First-principles data

PBEsol predicts that FeSnPb (Ima2) (magnetic moments reversed on every other (100) plane) has a volume of 19.4 Å³/atom.

HSE06 predicts that Sb$_{3}$Se$_{4}$ (P6$_{3}$/m) has a volume of 27.9 Å³/atom.

r2SCAN gives VMo$_{2}$Si$_{2}$C$_{5}$ (P3m1) a volume of 11.5 Å³/atom.

PBEsol gives AlB$_{3}$N$_{4}$ (Amm2) a volume of 7.3 Å³/atom.

r2SCAN predicts that LaMoN$_{3}$ (Ama2) has a volume of 16.3 Å³/atom.

In the lab, FeS (P-62c) at ambient pressure shows a volume of 15.10 Å³/atom (diffraction). r2SCAN gives FeS (P-6m2) (at 3 GPa) (remark: not the ground state; doubtful) a volume of 14.8 Å³/atom.

r2SCAN predicts that Mg$_{2}$Be$_{3}$S$_{4}$Se (Imm2) has a volume of 18.0 Å³/atom.

HSE06 gives Ba$_{2}$PdS (Imma) a volume of 33.8 Å³/atom.